Simulation summary

| formula | symmetry | system | method | remark | result | experimental value |
|---|---|---|---|---|---|---|
| HgSO4 | F-43m | - | PBEsol+U | doubtful: the cell is unstable against strain in DFT | elastic constant C11 54.84 GPa; elastic constant C12 58.46 GPa; elastic constant C44 -9.88 GPa | - |
| HfSnS4 | P-3m1 | - | GW (G0W0@LDA) | - | calculated band gap 1.78 eV | - |
| ReMoO6 | P4mm | - | DFT (PBEsol) | - | density of states within about 0.2 eV of the Fermi level 0.165 states/eV per atom; shear modulus (Hill average) 104.1 GPa; Young's modulus (Hill average) 269.6 GPa; elastic constant C11 365.4 GPa; elastic constant C12 233.6 GPa; elastic constant C13 114.3 GPa | - |
| BaPbTi2O6 | I4mm | (001) plane strained biaxially by +0.8% | DFT (PBEsol) | - | lattice constant a 5.598 Å; lattice constant c 8.120 Å; density 7.000 g/cm³; mean distance to the nearest neighbour 2.050 Å; shortest distance from Ba to its first shell of neighbours 2.755 Å; longest distance from Ba to its first shell of neighbours 2.921 Å | - |
| ZnSe | I-4m2 | at the lattice parameters of MnSe | MACE-MPA-0+D3(BJ) (machine-learned potential) | doubtful | longitudinal speed of sound in a polycrystal 3.835 km/s; transverse speed of sound in a polycrystal 2.270 km/s; elastic Debye temperature 255.1 K | unstrained ZnSe (F-43m): longitudinal speed of sound = 4.27 km/s (298 K), transverse speed of sound = 2.46 km/s; unstrained ZnSe (cubic, F-43m): Debye temperature = 273 K (300 K) |
| Be2RuPt | P4/mmm | external pressure of 8 GPa | CHGNet 0.3.0 (machine-learned potential) | - | volume 10.8 Å³/atom | - |
| W2MoS6 | P3m1 | +3% equibiaxial strain in (0001), other strain components zero | GFN1-xTB (tight binding) | doubtful: it relaxed to a cell whose proportions differ from the given one's by over 8% | lowest optical phonon at the zone centre (negative if imaginary) 17.74 cm⁻¹ | - |
| wurtzite AlAs | - | - | DFT (PBE) | without LO-TO splitting | highest zone-center phonon 349 cm-1 | AlAs (zinc blende, F-43m): highest zone-centre phonon = 363 cm⁻¹ (Raman) |
| In3AlN2P2 | P3m1 | on the lattice of Ga3AlN2P2 | RPBE | - | density of states within about 0.2 eV of the Fermi level 0.075 states/eV per atom | - |
| Sr2MgWO6 | I4/m | -2.4% biaxial strain in the (001) plane | DFT (PBE) | - | lattice constant a 5.492 Å; lattice constant c 8.220 Å; density 6.422 g/cm³; mean distance to the nearest neighbour 2.075 Å; shortest distance from W to its first shell of neighbours 1.921 Å; longest distance from W to its first shell of neighbours 1.959 Å | unstrained Sr2MgWO6 (tetragonal perovskite, I4/m): a = 5.588 Å (298 K) |
| wurtzite HgTe | - | - | BLYP | - | volume 39.3 Å³/atom | HgTe (F-43m): volume = 33.50 Å³/atom (diffraction) |
| Ti3CoSi8 | Pm-3m | - | PET-OMat-S (machine-learned potential) | - | bulk modulus 105 GPa | - |
| LiH | Fm-3m | - | GW (G0W0@PBE) | - | calculated band gap 4.84 eV | - |
| Cs2MoNaF6 | Fm-3m | - | DFT (PBE) | - | volume 18.2 Å³/atom | - |
| LaTi2BiO6 | R32 | - | CHGNet 0.3.0 (machine-learned potential) | - | lowest optical phonon at the zone centre (negative if imaginary) -60.65 cm⁻¹ | - |
| Fe2CoPd5 | P4/mmm | (100) plane strained biaxially by -1.5% | DFT (PBEsol) | - | density of states within about 0.2 eV of the Fermi level 0.717 states/eV per atom; spin polarisation near the Fermi level -57.61 %; largest spin moment on one atom 3.090 μB; energy relative to the unstrained cell 7.030 meV/atom; mean in-plane stress, positive in tension -5.573 GPa | - |